Calculated properties

Task: estimate the PBEsol on HSE06 bands + SOC result for LT-TiPtGe (remark: doubtful: the result may have an error that comes from the set-up or the analysis).
Answer: hole mobility μ_h at 300 K (averaged over directions) 86.50 cm²/(V s)

Task: estimate the SevenNet-l3i5 (machine-learned potential) result for Nb5Cr (space group Cmmm) (-3.6% biaxial strain in the (010) plane, other dimensions held).
Answer: E_strained − E_unstrained 54.96 meV per atom and mean in-plane stress σ_∥ (positive = tensile) -14.88 GPa

Task: estimate the HSE06 hybrid DFT result for CrFe4Pd (space group F-43m) (remark: without LO-TO splitting).
Answer: top zone-centre optical mode 363 1/cm

Q: What does r2SCAN meta-GGA give for NaGeP (space group P63mc)?
A: The average electron effective mass is 0.28 m0.

Q: What does PBEsol+DMFT give for K2RhO2F (space group P-3m1)?
A: The maximum PM-phase persistent d-shell moment is 0.019 Bohr magnetons and the max. d-shell μ_inst is 1.025 Bohr magnetons.

Q: What does DFT (PBEsol) give for NbAuAl2 (space group P4/mmm) (+2% biaxial strain in the (100) plane)?
A: The volume is 16.2 Å^3/atom.

Q: What does BEEF-vdW give for RbKCaH4 (space group I4mm)?
A: The lowest zone-centre optic mode frequency (negative when imaginary) is 66.85 1/cm.

Task: estimate the HSE06 hybrid DFT result for PbSe2 (space group Pa-3) (biaxially strained by +2.4% in the (111) plane, cell otherwise fixed).
Answer: theoretical minimum direct band gap 1.311 eV, E_strained − E_unstrained 8.965 meV per atom and mean in-plane stress σ_∥ (positive = tensile) 1.807 GPa

Task: estimate the r2SCAN meta-GGA result for Be4Zn4S7Se (space group P3m1).
Answer: average electron effective mass 0.41 m0

Task: estimate the r2SCAN0 result for Cd4Zn3S6Se (space group R3m) (P = 4 GPa).
Answer: volume 21.9 Å^3/atom

Task: estimate the HSE06 hybrid DFT result for Ti2TaAu (space group Ama2) (cell parameters taken from Ti2VAu) (remark: doubtful: the average over energy may be far from the value at the Fermi level itself, and can even change the other way).
Answer: electronic density of states near the Fermi level (within about 0.2 eV) 0.495 states/eV per atom

Q: What does PET-OMat-S (machine-learned potential) give for NbZnCu4 (space group F-43m)?
A: The lowest zone-centre optic mode frequency (negative when imaginary) is 71.37 1/cm.

Task: estimate the r2SCAN meta-GGA result for LaTaO4 (space group I41/amd) (cell parameters taken from LaVO4) (remark: without LO-TO splitting).
Answer: top zone-centre optical mode 962 1/cm
Experimentally, unstrained LaTaO4 (P21/c) has a highest zone-centre phonon of 832 cm⁻¹ (polycrystal, 97.5% dense, infrared reflectivity fit).

Q: What does r2SCAN meta-GGA give for Al6Ge5 (space group R-3c)?
A: The length of lattice vector a is 11.46 Å, the unit cell dimension c is 11.67 Å, the D_calc is 3.942 g/cm^3 and the avg. NN distance r_NN is 2.509 Å.

Q: What does DFT (PBEsol) give for Mg2C3 (space group Pnnm) ([001], [010] shear strain component = +4.5%)?
A: The static k value is 10.7.

Q: What does DFT-LDA give for GeSbS3 (space group R3m)?
A: The volume is 20.4 Å^3/atom.

Task: estimate the DFT (PBEsol) result for ScAlCO (space group P63mc) (remark: without LO-TO splitting).
Answer: top zone-centre optical mode 806 1/cm

Task: estimate the r2SCAN meta-GGA result for AuIrS2 (space group R-3m).
Answer: average electron effective mass 0.38 m0

Task: estimate the MS2 result for MgZnHgO3 (space group P2/m) (uniaxial [001] strain of +2%).
Answer: theoretical band gap 1.15 eV

Task: estimate the DFT (PBEsol) result for Rb2TeS2F4 (space group C2/m).
Answer: volume 22.8 Å^3/atom

Q: What does SevenNet-l3i5 (machine-learned potential) give for Mn2GeSe4 (space group I-42m) (remark: doubtful: it relaxed to a cell whose proportions differ from the given one's by over 8%)?
A: The K_0 is 34 GPa.

Task: estimate the DD-r2SCANH result for CuCrO2 (space group Cmcm) (at 6 GPa).
Answer: theoretical band gap 2.80 eV
Experimentally, CuCrO2 (R-3m) at ambient pressure has a band gap of 3.2 eV.

Task: estimate the r2SCAN meta-GGA result for Al3PSb2 (space group I-4m2) (P = 3 GPa) (remark: without LO-TO splitting).
Answer: top zone-centre optical mode 404 1/cm

Q: What does r2SCAN+rVV10 give for Lu4Ti2MgZnN2 (space group I4/mmm)?
A: The theoretical band gap is 0.00 eV.